First-principles data

VF3 in C2/m was studied in LDA, where its volume equals 12.1 Å³/atom. Experiment gives VF3 (R-3c) a volume of 12.95 Å³/atom (diffraction). Within GFN1-xTB (tight binding), Bi2Te3 (bismuth(III) telluride) in #164 (+1% biaxial strain in the (0001) plane) is found to have a volume of 30.4 Å³/atom. When unstrained Bi2Te3 (R-3m) is measured, the volume is 33.95 Å³/atom (diffraction).